Relaxed structures from a DFT study of Ca on Pb's site in Pb2ZrTiO6 (R3m)

They can include metastable forms and reference structures, such as a clean host or a free molecule. Learned potentials proposed many of the starting structures, and made any amorphous part.

A periodic cell (CaO36Pb11Ti6Zr6), relaxed in r2SCAN with forces of up to 0.16 eV/Å left:
60
Lattice="5.7339 -6.621 -4.7477 -2.867 8.2762 -4.7477 5.7339 6.621 4.7477" pbc="T T T"
O 4.249 2.41 -7.611
Ti 2.892 1.646 -6.29
O 5.743 -1.663 -5.306
O 4.312 0.837 -5.3
O 2.871 3.321 -5.343
O 1.404 5.805 -5.275
O 4.312 5.8 -5.301
O 7.201 5.872 -5.283
Pb 0.027 3.287 -4.763
Pb 5.726 3.289 -4.775
Ca -2.688 8.169 -4.752
Zr 5.725 -0.013 -3.868
Zr 2.879 4.961 -3.868
Zr 8.614 4.95 -3.864
O 7.25 -0.886 -2.87
O 5.761 1.744 -2.871
O 4.383 4.048 -2.881
O 7.092 4.08 -2.859
O 2.883 6.702 -2.851
O 8.639 6.702 -2.858
O 1.539 9.023 -2.879
O 4.263 9.01 -2.879
O 7.31 9.008 -2.927
O 4.191 -0.859 -2.842
O 1.382 4.047 -2.848
Pb 5.767 6.646 -2.453
Pb 5.813 -3.325 -2.427
Pb 8.594 1.65 -2.437
Pb 2.864 1.679 -2.432
Pb 0.018 6.617 -2.424
Ti 2.881 -1.652 -1.493
Ti 8.642 -1.652 -1.493
Ti 0.008 3.287 -1.485
Ti 5.744 3.3 -1.501
Ti 2.874 8.278 -1.504
O 2.719 0.009 -0.567
O 8.59 0.015 -0.587
O 4.297 2.457 -0.575
O 10.033 2.471 -0.569
O 5.734 4.958 -0.575
O 1.451 7.446 -0.552
O 4.302 7.455 -0.555
O 7.17 7.459 -0.573
O 2.892 9.951 -0.59
O 4.242 12.51 -0.555
O 1.394 2.444 -0.526
O 7.158 2.472 -0.546
Pb 5.823 0.011 -0.03
Pb 2.849 4.975 -0.033
Pb 8.583 4.968 -0.036
Zr 2.897 1.644 0.879
Zr 8.669 1.641 0.878
Zr 5.73 6.614 0.85
O 2.853 3.403 1.891
O 8.576 3.395 1.903
O 4.221 5.748 1.89
O 7.216 5.71 1.87
O 5.75 8.346 1.9
O 4.41 10.695 1.867
Pb 5.803 3.346 2.314

A periodic cell (CaO36Pb11Ti6Zr6, charge +2), relaxed in r2SCAN with forces of up to 0.12 eV/Å left:
60
Lattice="5.7339 -6.621 -4.7477 -2.867 8.2762 -4.7477 5.7339 6.621 4.7477" pbc="T T T"
O 1.667 2.515 -7.737
O 4.368 2.605 -7.277
Ti 2.94 1.555 -6.356
O 2.628 3.37 -5.287
O 4.285 5.842 -5.285
O 7.149 5.821 -5.193
O 5.841 -1.797 -5.113
O 4.204 0.863 -5.084
O 1.281 6.123 -5.001
Pb 5.826 3.178 -4.851
Zr 5.667 -0.106 -3.905
Zr 2.891 4.91 -3.9
Zr 8.627 4.967 -3.946
O 1.691 -0.804 -2.928
O 7.4 -0.766 -2.857
O 0.155 1.804 -2.877
O 5.947 1.752 -2.87
O 4.452 4.054 -2.86
O 1.558 8.883 -2.919
Pb 2.851 1.486 -2.766
O 3 6.628 -2.753
O 8.682 6.759 -2.843
Pb 5.74 -3.684 -2.669
O 3.048 -3.286 -2.728
O 1.397 4.229 -2.703
O 7.242 4.166 -2.718
Pb 0.21 6.472 -2.65
O 4.373 8.98 -2.661
Pb 8.423 1.557 -2.582
Pb 5.618 6.527 -2.506
O 4.289 -0.594 -2.439
Ti 2.886 -1.819 -1.693
Ti -0.143 3.301 -1.614
Ti 8.549 -1.677 -1.504
Ti 5.648 3.211 -1.519
Ti 2.911 8.283 -1.523
O 1.741 0.965 -0.61
O 4.336 2.302 -0.583
O 10.046 2.454 -0.576
O 1.434 7.359 -0.551
O 7.099 7.553 -0.616
O 4.222 12.704 -0.602
O 8.652 -0.022 -0.501
O 7.208 2.536 -0.485
Pb 8.321 4.758 -0.516
O 5.781 4.905 -0.493
O 2.779 9.903 -0.521
O 1.376 2.405 -0.356
O 4.227 7.359 -0.413
Ca 11.156 -0.212 -0.256
Pb 2.703 5.138 -0.292
Pb 5.711 -0.204 -0.231
Pb 5.93 9.734 -0.241
Zr 8.57 1.563 0.83
Zr 5.748 6.61 0.86
Zr 2.976 1.706 1.004
O 3.053 3.451 1.94
O 4.418 10.817 1.972
O 4.527 5.76 2.202
Pb 5.623 3.525 2.254

A periodic cell (CaO36Pb11Ti6Zr6), relaxed in r2SCAN with forces of up to 0.14 eV/Å left:
60
Lattice="5.7339 -6.621 -4.7477 -2.867 8.2762 -4.7477 5.7339 6.621 4.7477" pbc="T T T"
O 4.211 2.448 -7.61
Ti 2.869 1.64 -6.253
O 5.713 -1.67 -5.3
O 4.279 0.814 -5.302
O 2.872 3.296 -5.296
O 1.46 5.805 -5.332
O 4.331 5.761 -5.285
O 7.183 5.784 -5.325
Pb 2.92 -1.625 -4.789
Pb 5.706 3.299 -4.777
Zr 5.784 -0.022 -3.876
Zr 2.864 4.949 -3.862
Zr 8.586 4.956 -3.872
O 4.167 -0.748 -2.875
O 5.585 1.737 -2.875
O 7.061 4.046 -2.886
O 1.312 4.113 -2.872
O 2.882 6.714 -2.86
O 8.603 6.716 -2.87
O 1.537 9.048 -2.862
O 4.244 9.044 -2.862
O 7.25 9.048 -2.858
O 7.245 -0.902 -2.832
O 4.325 4.033 -2.84
Pb 5.773 -3.354 -2.411
Ca 3.106 1.513 -2.404
Pb 8.708 1.718 -2.428
Pb 0.003 6.599 -2.427
Pb 5.712 6.653 -2.43
Ti 2.879 -1.654 -1.496
Ti 8.607 -1.651 -1.493
Ti 0.081 3.279 -1.508
Ti 5.736 3.292 -1.497
Ti 2.868 8.28 -1.503
O 2.891 -0.006 -0.553
O 10.077 2.438 -0.571
O 1.484 2.468 -0.604
O 7.173 2.457 -0.582
O 5.706 4.958 -0.563
O 1.429 7.462 -0.552
O 4.304 7.457 -0.56
O 2.884 9.936 -0.578
O 4.322 12.409 -0.557
O 8.62 -0.018 -0.543
O 4.325 2.456 -0.546
O 7.178 7.442 -0.549
Pb 5.771 -0.008 -0.034
Pb 2.926 4.937 -0.037
Pb 5.711 9.935 -0.04
Zr 2.887 1.634 0.859
Zr 8.617 1.671 0.869
Zr 5.762 6.613 0.879
O 2.884 3.402 1.866
O 8.644 3.441 1.853
O 4.227 5.742 1.887
O 7.276 5.794 1.899
O 5.735 8.383 1.861
O 4.343 10.672 1.882
Pb 5.713 3.315 2.323
Pb 5.743 6.618 4.7

A periodic cell (CaO36Pb11Ti6Zr6, charge +2), relaxed in r2SCAN:
60
Lattice="5.7339 -6.621 -4.7477 -2.867 8.2762 -4.7477 5.7339 6.621 4.7477" pbc="T T T"
O 4.226 2.494 -7.6
Ti 2.924 1.694 -6.242
O 4.288 0.823 -5.318
O 2.945 3.364 -5.327
O 7.23 5.819 -5.32
O 1.407 5.859 -5.286
O 5.742 -1.608 -5.248
O 4.452 5.839 -5.151
Pb 5.952 3.183 -5.021
Pb 3.045 -1.626 -4.785
Zr 2.862 5.125 -4.156
Zr 8.638 4.914 -3.854
Zr 5.79 0.016 -3.843
O 4.176 -0.728 -2.869
O 5.436 1.93 -2.93
O -1.205 4.213 -2.87
O 6.922 4.19 -2.908
O 8.525 6.732 -2.878
O 1.426 4.132 -2.828
O 2.89 6.712 -2.805
O 1.542 9.12 -2.841
O 4.228 9.118 -2.829
O 7.286 9.158 -2.807
Pb 5.845 -3.552 -2.698
O 7.242 -0.67 -2.674
O 2.852 3.766 -2.553
Ca 2.991 1.415 -2.482
Pb 8.767 1.361 -2.544
Pb 5.972 6.613 -2.535
Pb -0.008 6.566 -2.434
Ti 8.676 -1.679 -1.513
Ti 2.84 -1.645 -1.517
Ti -0.017 3.244 -1.476
Ti 5.85 3.22 -1.484
Ti 2.922 8.208 -1.539
O 5.593 4.983 -0.661
O 7.137 2.406 -0.553
O 4.299 2.542 -0.568
O 4.28 12.476 -0.551
O 2.865 0.021 -0.549
O 8.738 0.024 -0.512
O 1.41 2.54 -0.509
O 10.05 2.567 -0.496
O 7.19 7.515 -0.532
O 1.416 7.595 -0.492
O 4.316 7.583 -0.48
O 2.864 9.98 -0.546
Pb 2.954 4.814 -0.182
Pb 5.79 0.082 -0.053
Pb 5.684 9.761 -0.143
Zr 2.914 1.635 0.813
Zr 5.785 6.574 0.819
Zr 8.651 1.652 0.879
O 2.808 3.454 1.891
O 8.603 3.466 1.867
O 4.229 5.842 1.911
O 7.288 5.843 1.899
O 5.749 8.389 1.889
Pb 5.8 3.216 2.299
Pb 5.773 6.495 4.621

A periodic cell (CaO36Pb11Ti6Zr6, charge +4), relaxed in r2SCAN with forces of up to 0.23 eV/Å left:
60
Lattice="5.7339 -6.621 -4.7477 -2.867 8.2762 -4.7477 5.7339 6.621 4.7477" pbc="T T T"
O 3.099 0.146 -7.623
O 4.096 2.611 -7.603
Ti 2.922 1.6 -6.189
O 2.636 3.253 -5.252
O 1.503 5.956 -5.254
O 5.672 -1.857 -5.15
O 4.473 5.689 -5.177
O 7.452 6.353 -5.237
O 4.281 0.94 -5.114
Pb 0.149 3.266 -4.888
Pb 5.827 3.251 -4.775
Pb 8.434 8.285 -4.569
Zr 2.906 4.954 -3.866
Zr 8.704 4.965 -3.918
Zr 5.638 -0.092 -3.833
O 0.371 1.804 -2.984
O 3.217 -3.245 -2.903
O 7.057 4.316 -2.926
O 1.394 8.778 -2.869
O 7.125 8.847 -2.899
O 7.176 -0.999 -2.781
O 5.982 1.716 -2.843
O 4.246 3.778 -2.825
O 1.284 4.232 -2.792
O 2.968 6.634 -2.759
O 4.141 9.155 -2.816
Ca 2.904 1.692 -2.683
Pb 8.444 1.624 -2.564
Pb 5.833 -3.434 -2.489
O 4.088 -0.464 -2.531
Pb 0.209 6.566 -2.471
Pb 5.731 6.585 -2.533
Ti 2.962 -1.864 -1.739
Ti -0.062 3.3 -1.601
Ti 8.528 -1.584 -1.523
Ti 5.62 3.242 -1.503
Ti 2.905 8.334 -1.51
O 1.762 0.868 -0.742
O 8.358 0.043 -0.566
O 1.623 2.34 -0.631
O 7.323 2.684 -0.579
O 5.658 4.913 -0.575
O 7.24 7.283 -0.603
O 2.679 9.977 -0.554
O 4.459 12.43 -0.565
O 10.399 1.975 -0.536
O 4.412 2.222 -0.515
O 1.5 7.282 -0.486
O 4.302 7.515 -0.514
Pb 8.304 4.934 -0.387
Pb 5.704 -0.089 -0.172
Pb 2.886 5.241 -0.185
Zr 8.489 1.607 0.815
Zr 5.744 6.668 0.874
Zr 2.985 1.746 1.014
O 7.213 5.549 1.806
O 4.166 5.859 1.864
O 4.275 10.537 2.034
O 3.067 3.369 2.102
Pb 5.714 3.58 2.26

A periodic cell (CaO36Pb11Ti6Zr6, charge +3, atomic moments summing to 0.9 μB), relaxed in r2SCAN with forces of up to 0.29 eV/Å left:
60
Lattice="5.7339 -6.621 -4.7477 -2.867 8.2762 -4.7477 5.7339 6.621 4.7477" pbc="T T T"
O 4.275 2.509 -7.547
O 1.598 2.597 -7.54
Ti 2.917 1.703 -6.227
O 5.809 -1.619 -5.263
O 4.283 0.794 -5.316
O 1.41 5.832 -5.305
O 7.229 5.814 -5.339
O 3.025 3.319 -5.208
O 4.436 5.858 -5.181
Pb 5.877 3.151 -5.042
Pb 3.04 -1.609 -4.787
Zr 2.853 5.133 -4.184
Zr 5.82 -0.006 -3.873
Zr 8.592 4.934 -3.857
O 4.211 -0.759 -2.895
O 5.424 1.925 -2.931
O 6.915 4.186 -2.89
O -1.216 4.259 -2.869
O 8.553 6.759 -2.887
O 1.583 -0.706 -2.839
O 1.428 4.126 -2.811
O 2.889 6.712 -2.82
O 4.274 9.084 -2.834
O 1.589 9.183 -2.835
Pb 5.884 -3.527 -2.741
O 7.256 -0.655 -2.666
Pb 8.756 1.398 -2.568
Ca 3.044 1.409 -2.499
Pb -0.11 6.539 -2.483
Pb 5.906 6.65 -2.51
O 2.782 3.847 -2.426
Ti 2.897 8.193 -1.563
Ti 2.833 -1.651 -1.528
Ti 8.674 -1.646 -1.499
Ti -0.031 3.238 -1.459
Ti 5.861 3.216 -1.508
O 5.532 4.996 -0.666
O 2.94 0.027 -0.552
O 7.119 2.386 -0.554
O 4.264 2.599 -0.586
O 7.177 7.508 -0.559
O 8.792 0.033 -0.523
O 1.355 2.48 -0.484
O 10.012 2.623 -0.487
O 1.422 7.642 -0.482
O 4.31 7.572 -0.498
O 2.966 9.998 -0.546
O 4.293 12.52 -0.534
Pb 5.53 9.803 -0.199
Pb 5.812 0.079 -0.078
Pb 3.12 4.788 -0.106
Zr 2.916 1.605 0.792
Zr 5.811 6.629 0.826
Zr 8.658 1.669 0.888
O 2.808 3.485 1.839
O 8.554 3.475 1.874
O 4.215 5.825 1.853
O 5.688 8.41 1.893
Pb 5.786 3.194 2.287
Pb 5.766 6.508 4.623

A periodic cell (CaO36Pb11Ti6Zr6, charge +4), relaxed in HSE06 with forces of up to 0.12 eV/Å left:
60
Lattice="5.7339 -6.621 -4.7477 -2.867 8.2762 -4.7477 5.7339 6.621 4.7477" pbc="T T T"
O 3.101 0.17 -7.651
O 4.086 2.617 -7.599
Pb 2.967 4.825 -7.216
Ti 2.938 1.592 -6.169
O 1.505 5.917 -5.283
O 7.472 6.417 -5.251
O 5.687 -1.88 -5.158
O 2.673 3.237 -5.248
O 4.469 5.715 -5.19
O 4.278 0.9 -5.14
Pb 0.177 3.251 -4.852
Pb 5.842 3.254 -4.732
Pb 8.425 8.308 -4.542
Zr 2.907 4.941 -3.851
Zr 8.73 4.984 -3.911
Zr 5.639 -0.086 -3.816
O 0.354 1.789 -3
O 7.086 4.319 -2.968
O 3.175 -3.254 -2.921
O 1.384 8.796 -2.875
O 7.114 8.864 -2.916
O 7.18 -0.985 -2.79
O 5.953 1.712 -2.847
O 4.268 3.8 -2.824
O 1.314 4.193 -2.792
O 2.941 6.633 -2.788
O 4.138 9.131 -2.837
O 4.085 -0.497 -2.56
Ca 2.901 1.695 -2.64
Pb 8.429 1.636 -2.546
Pb 0.263 6.589 -2.455
Pb 5.749 6.567 -2.52
Ti 2.974 -1.903 -1.748
Ti -0.067 3.31 -1.592
Ti 8.513 -1.57 -1.515
Ti 5.603 3.236 -1.472
Ti 2.915 8.346 -1.498
O 1.735 0.865 -0.717
O 8.342 0.046 -0.583
O 10.406 1.96 -0.556
O 1.62 2.301 -0.633
O 7.309 2.675 -0.586
O 5.664 4.905 -0.599
O 7.24 7.294 -0.621
O 2.72 9.973 -0.558
O 4.466 12.426 -0.6
O 4.394 2.251 -0.512
O 1.498 7.298 -0.495
O 4.295 7.516 -0.545
Pb 8.297 4.936 -0.34
Pb 5.7 -0.122 -0.117
Pb 2.88 5.261 -0.142
Zr 8.473 1.593 0.815
Zr 5.738 6.667 0.868
Zr 2.961 1.757 1.038
O 7.199 5.549 1.778
O 4.158 5.861 1.828
O 4.298 10.56 2.03
O 3.041 3.379 2.098
Pb 5.709 3.623 2.283

A periodic cell (CaO36Pb11Ti6Zr6, charge +3, net moment 1 μB), relaxed in HSE06 with forces of up to 0.12 eV/Å left:
60
Lattice="5.7339 -6.621 -4.7477 -2.867 8.2762 -4.7477 5.7339 6.621 4.7477" pbc="T T T"
O 4.258 2.563 -7.579
Ti 2.89 1.746 -6.204
O 5.727 -1.605 -5.309
O 4.331 0.901 -5.339
O 1.391 5.895 -5.303
O 7.235 5.858 -5.313
O 2.989 3.352 -5.249
O 4.428 5.869 -5.241
Pb 5.858 3.077 -5.021
Pb 2.986 -1.635 -4.738
Zr 2.858 5.205 -4.257
Zr 5.791 -0.016 -3.901
Zr 8.547 4.911 -3.836
O 4.2 -0.73 -2.909
O 5.473 1.911 -2.939
O -1.242 4.219 -2.893
O 6.913 4.184 -2.879
O 8.663 6.737 -2.882
O 1.597 9.139 -2.863
O 4.263 9.091 -2.851
Pb 6.005 -3.527 -2.792
O 1.58 -0.716 -2.84
O 7.29 -0.694 -2.793
O 1.499 4.118 -2.782
O 2.957 6.678 -2.808
O 7.317 9.14 -2.801
O 2.745 3.751 -2.596
Ca 3.103 1.337 -2.473
Pb 8.697 1.363 -2.531
Pb -0.256 6.548 -2.503
Pb 5.892 6.638 -2.424
Pb 2.925 11.46 -2.438
Ti 2.886 8.16 -1.576
Ti 2.807 -1.653 -1.51
Ti 8.716 -1.651 -1.487
Ti 5.867 3.229 -1.459
Ti -0.075 3.226 -1.435
O 4.301 2.531 -0.612
O 5.614 4.981 -0.624
O 2.969 9.999 -0.555
O 2.857 0.035 -0.549
O 8.704 0.038 -0.543
O 7.122 2.404 -0.54
O 10.013 2.58 -0.487
O 7.22 7.498 -0.542
O 1.458 7.632 -0.497
O 4.339 7.579 -0.522
O 4.301 12.501 -0.546
O 1.332 2.561 -0.441
Pb 5.441 9.806 -0.185
Pb 5.844 0.145 -0.067
Pb 2.953 14.781 -0.076
Pb 3.032 4.906 -0.016
Zr 2.948 1.631 0.79
Zr 8.677 1.659 0.917
Zr 5.811 6.648 0.865
O 2.853 3.465 1.868
O 8.542 3.469 1.87
O 4.233 5.856 1.89
O 5.739 8.438 1.9

A periodic cell (CaO36Pb11Ti6Zr6, charge +2), relaxed in HSE06 with forces of up to 0.19 eV/Å left:
60
Lattice="5.7339 -6.621 -4.7477 -2.867 8.2762 -4.7477 5.7339 6.621 4.7477" pbc="T T T"
O 4.22 2.506 -7.617
Ti 2.92 1.702 -6.228
O 2.931 3.366 -5.355
O 5.728 -1.606 -5.27
O 4.292 0.861 -5.326
O 7.212 5.822 -5.33
O 1.387 5.867 -5.293
O 4.435 5.827 -5.19
Pb 5.963 3.166 -4.98
Pb 3.034 -1.633 -4.74
Zr 2.844 5.143 -4.162
Zr 5.792 0.003 -3.83
Zr 8.638 4.911 -3.848
O 4.172 -0.713 -2.882
O 5.475 1.918 -2.922
O -1.225 4.196 -2.882
O 6.934 4.192 -2.915
O 8.541 6.722 -2.881
O 1.543 9.122 -2.862
O 1.438 4.128 -2.839
O 2.89 6.728 -2.831
O 4.229 9.122 -2.843
O 7.292 9.143 -2.828
Pb 5.863 -3.565 -2.672
O 7.257 -0.687 -2.722
O 2.83 3.773 -2.587
Pb 8.761 1.332 -2.517
Ca 3.006 1.429 -2.457
Pb 5.988 6.609 -2.497
Pb -0.027 6.566 -2.405
Pb 2.932 11.495 -2.417
Ti 8.675 -1.689 -1.501
Ti 2.832 -1.635 -1.503
Ti -0.022 3.241 -1.457
Ti 5.869 3.218 -1.466
Ti 2.924 8.201 -1.532
O 5.618 4.98 -0.66
O 2.853 0.022 -0.56
O 4.318 2.547 -0.572
O 2.862 9.975 -0.56
O 4.278 12.487 -0.567
O 8.713 0.018 -0.529
O 7.142 2.429 -0.547
O 1.401 2.546 -0.524
O 10.064 2.551 -0.506
O 7.188 7.519 -0.546
O 1.413 7.594 -0.516
O 4.307 7.576 -0.503
Pb 2.968 4.807 -0.153
Pb 5.666 9.772 -0.106
Pb 5.79 0.096 -0.011
Zr 2.918 1.634 0.815
Zr 5.788 6.579 0.839
Zr 8.657 1.656 0.892
O 2.817 3.443 1.878
O 8.6 3.463 1.856
O 4.23 5.842 1.898
O 7.289 5.847 1.888
O 5.748 8.386 1.871
Pb 5.779 6.499 4.661

A periodic cell (CaO36Pb11Ti6Zr6), relaxed in HSE06:
60
Lattice="5.7339 -6.621 -4.7477 -2.867 8.2762 -4.7477 5.7339 6.621 4.7477" pbc="T T T"
O 4.214 2.445 -7.628
Pb 2.912 4.924 -7.14
Ti 2.871 1.642 -6.239
O 5.72 -1.674 -5.319
O 4.275 0.822 -5.319
O 2.869 3.289 -5.307
O 1.452 5.804 -5.345
O 4.334 5.762 -5.303
O 7.178 5.787 -5.339
Pb 2.92 -1.628 -4.746
Pb 5.705 3.298 -4.742
Pb 2.897 8.272 -4.743
Zr 5.782 -0.02 -3.867
Zr 2.865 4.952 -3.853
Zr 8.584 4.96 -3.864
O 4.171 -0.758 -2.888
O 5.596 1.733 -2.887
O 4.32 4.025 -2.856
O 1.317 4.107 -2.884
O 7.06 4.053 -2.898
O 2.878 6.709 -2.871
O 8.601 6.712 -2.88
O 1.532 9.047 -2.874
O 4.24 9.047 -2.88
O 7.247 9.049 -2.87
O 7.242 -0.901 -2.844
Ca 3.113 1.517 -2.385
Pb 8.71 1.719 -2.407
Pb 0.005 6.603 -2.41
Pb 5.713 6.661 -2.407
Ti 2.877 -1.65 -1.475
Ti 8.607 -1.648 -1.477
Ti 0.086 3.278 -1.493
Ti 5.736 3.292 -1.479
Ti 2.866 8.279 -1.487
O 2.891 -0.013 -0.565
O 8.619 -0.026 -0.557
O 10.076 2.442 -0.588
O 1.475 2.471 -0.617
O 4.331 2.461 -0.559
O 7.172 2.465 -0.597
O 5.709 4.951 -0.578
O 7.185 7.445 -0.564
O 1.434 7.459 -0.566
O 4.3 7.463 -0.579
O 2.876 9.929 -0.591
O 4.322 12.411 -0.574
Pb 0.008 0.003 -0.005
Pb 2.93 4.933 0.006
Pb 5.711 9.934 -0.003
Zr 2.887 1.635 0.865
Zr 8.617 1.669 0.88
Zr 5.762 6.617 0.887
O 8.639 3.434 1.846
O 5.745 8.38 1.85
O 2.886 3.398 1.854
O 4.229 5.743 1.872
O 7.276 5.799 1.885
O 4.341 10.674 1.864
Pb 5.715 3.315 2.34

A periodic cell (CaO36Pb11Ti6Zr6, charge +4), relaxed in DD-RSH-CAM with forces of up to 0.23 eV/Å left:
60
Lattice="5.7339 -6.621 -4.7477 -2.867 8.2762 -4.7477 5.7339 6.621 4.7477" pbc="T T T"
O 3.074 0.196 -7.686
O 4.083 2.613 -7.583
Pb 2.969 4.801 -7.184
Ti 2.964 1.577 -6.185
O 2.699 3.221 -5.254
O 1.482 5.853 -5.316
O 7.469 6.444 -5.276
O 5.731 -1.871 -5.181
O 4.284 0.871 -5.169
O 4.426 5.765 -5.214
Pb 0.218 3.241 -4.828
Pb 2.846 8.12 -4.799
Pb 5.884 3.261 -4.7
Pb 8.394 8.325 -4.55
Zr 5.617 -0.087 -3.813
Zr 2.918 4.918 -3.849
O 0.346 1.773 -2.99
O 7.134 4.316 -3.002
O 3.121 -3.259 -2.939
O 5.92 1.72 -2.852
O 7.119 8.886 -2.937
O 4.133 9.082 -2.855
O 7.201 -0.933 -2.807
O 4.296 3.826 -2.82
O 1.353 4.131 -2.8
O 2.871 6.634 -2.828
O 1.389 8.841 -2.848
O 4.069 -0.535 -2.585
Ca 2.88 1.703 -2.568
Pb 8.406 1.639 -2.516
Pb 5.784 6.554 -2.491
Pb 0.312 6.613 -2.425
Ti 2.98 -1.925 -1.757
Ti -0.054 3.312 -1.589
Ti 8.497 -1.557 -1.53
Ti 5.583 3.217 -1.456
Ti 2.926 8.367 -1.487
O 1.701 0.87 -0.668
O 8.358 0.06 -0.592
O 10.409 1.974 -0.564
O 1.598 2.287 -0.609
O 7.275 2.639 -0.599
O 5.715 4.895 -0.618
O 7.244 7.294 -0.639
O 4.296 7.477 -0.57
O 4.451 12.443 -0.631
O 4.359 2.285 -0.51
O 1.505 7.313 -0.505
O 2.773 9.954 -0.546
Pb 8.25 4.913 -0.327
Pb 2.862 5.288 -0.116
Zr 8.462 1.582 0.821
Zr 3.048 11.608 0.842
Zr 5.736 6.674 0.858
Zr 2.949 1.773 1.059
O 7.189 5.544 1.765
O 4.173 5.848 1.818
O 4.346 10.576 2.017
O 2.987 3.406 2.099
Pb 5.697 3.683 2.309

A periodic cell (CaO36Pb11Ti6Zr6, charge +3, net moment 1 μB), relaxed in DD-RSH-CAM with forces of up to 0.27 eV/Å left:
60
Lattice="5.7339 -6.621 -4.7477 -2.867 8.2762 -4.7477 5.7339 6.621 4.7477" pbc="T T T"
O 4.256 2.567 -7.597
Ti 2.88 1.753 -6.206
O 5.702 -1.6 -5.322
O 4.328 0.932 -5.336
O 2.966 3.376 -5.299
O 1.376 5.91 -5.297
O 4.41 5.879 -5.268
O 7.227 5.856 -5.315
Pb 5.868 3.049 -4.992
Pb 2.988 -1.637 -4.71
Zr 2.846 5.222 -4.278
Zr 5.801 -0.03 -3.902
Zr 8.535 4.913 -3.828
O 4.205 -0.721 -2.915
O 5.503 1.896 -2.927
O -1.256 4.21 -2.897
O 6.933 4.167 -2.858
O 8.676 6.734 -2.877
O 1.601 9.137 -2.873
O 4.266 9.087 -2.851
Pb 6.019 -3.554 -2.781
O 1.588 -0.717 -2.849
O 7.306 -0.71 -2.82
O 1.501 4.126 -2.786
O 2.957 6.689 -2.824
O 7.32 9.121 -2.819
O 2.727 3.729 -2.657
Ca 3.146 1.34 -2.46
Pb 8.7 1.351 -2.501
Pb -0.275 6.544 -2.479
Pb 5.877 6.642 -2.389
Pb 2.913 11.478 -2.404
Ti 2.885 8.16 -1.587
Ti 8.706 -1.658 -1.49
Ti 2.805 -1.645 -1.507
Ti -0.079 3.224 -1.425
Ti 5.883 3.231 -1.449
O 2.853 0.041 -0.56
O 8.691 0.031 -0.557
O 4.306 2.535 -0.624
O 5.629 4.976 -0.62
O 2.965 9.995 -0.558
O 4.296 12.503 -0.563
O 7.126 2.407 -0.525
O 10.019 2.569 -0.484
O 7.214 7.509 -0.545
O 1.45 7.635 -0.517
O 4.338 7.577 -0.536
O 1.332 2.577 -0.445
Pb 5.415 9.807 -0.164
Pb 2.946 14.772 -0.056
Pb 5.859 0.161 -0.037
Pb 3.047 4.895 -0.006
Zr 2.955 1.625 0.782
Zr 8.678 1.665 0.925
Zr 5.817 6.66 0.883
O 2.863 3.463 1.86
O 8.559 3.47 1.875
O 4.238 5.851 1.885
O 5.725 8.442 1.905

A periodic cell (CaO36Pb11Ti6Zr6, charge +2), relaxed in DD-RSH-CAM with forces of up to 0.12 eV/Å left:
60
Lattice="5.7339 -6.621 -4.7477 -2.867 8.2762 -4.7477 5.7339 6.621 4.7477" pbc="T T T"
O 4.214 2.516 -7.624
Ti 2.915 1.707 -6.23
O 2.906 3.372 -5.373
O 5.718 -1.604 -5.276
O 4.288 0.879 -5.33
O 7.198 5.815 -5.335
O 1.375 5.873 -5.299
O 4.407 5.824 -5.224
Pb 5.983 3.144 -4.96
Pb 3.028 -1.634 -4.72
Zr 2.828 5.158 -4.167
Zr 5.793 0.005 -3.831
Zr 8.635 4.913 -3.838
O 4.172 -0.707 -2.888
O 5.504 1.915 -2.914
O -1.231 4.186 -2.887
O 6.945 4.177 -2.904
O 8.544 6.722 -2.883
O 1.546 9.126 -2.875
O 7.269 -0.698 -2.752
O 1.433 4.133 -2.85
O 2.885 6.742 -2.844
O 4.231 9.122 -2.847
O 7.29 9.131 -2.84
Pb 5.876 -3.583 -2.663
O 2.813 3.783 -2.617
Pb 8.765 1.317 -2.495
Pb 5.992 6.602 -2.461
Ca 3.027 1.446 -2.435
Pb -0.032 6.57 -2.372
Pb 2.923 11.5 -2.393
Ti 8.662 -1.695 -1.497
Ti 2.829 -1.628 -1.5
Ti -0.018 3.247 -1.456
Ti 5.88 3.216 -1.452
Ti 2.929 8.207 -1.536
O 5.633 4.975 -0.657
O 2.85 0.025 -0.565
O 4.316 2.551 -0.586
O 7.187 7.516 -0.559
O 2.857 9.972 -0.559
O 4.272 12.485 -0.578
O 8.703 0.012 -0.54
O 7.149 2.431 -0.539
O 10.078 2.541 -0.51
O 1.41 2.56 -0.538
O 1.413 7.598 -0.533
O 4.305 7.572 -0.516
Pb 2.98 4.786 -0.145
Pb 5.657 9.761 -0.081
Pb 2.91 14.771 -0.066
Pb 5.798 0.107 0.012
Zr 2.914 1.633 0.814
Zr 8.657 1.66 0.895
Zr 5.786 6.583 0.85
O 2.826 3.447 1.867
O 8.613 3.466 1.853
O 4.232 5.837 1.9
O 7.296 5.847 1.882
O 5.751 8.391 1.87
